- orthorhombic NaOsO₃ in Pnma: r2SCAN maximum spin moment within an atomic sphere 1.04 Bohr magnetons, splitting between spin-up and spin-down bands averaged over the top 1 eV of filled states 0.030 eV, splitting between spin-up and spin-down bands averaged over the bottom 1 eV of empty states 0.016 eV, E(best non-AM order) − E(best AM order) 52 meV per magnetic atom [experimental value: ordered moment = 1 μB (perovskite, for Os)]
- La3Al2Ge4 in C2/m: r2SCAN avg. Bader charge (La) 1.37 e, avg. Bader charge (Al) 0.91 e, avg. Bader charge (Ge) -1.48 e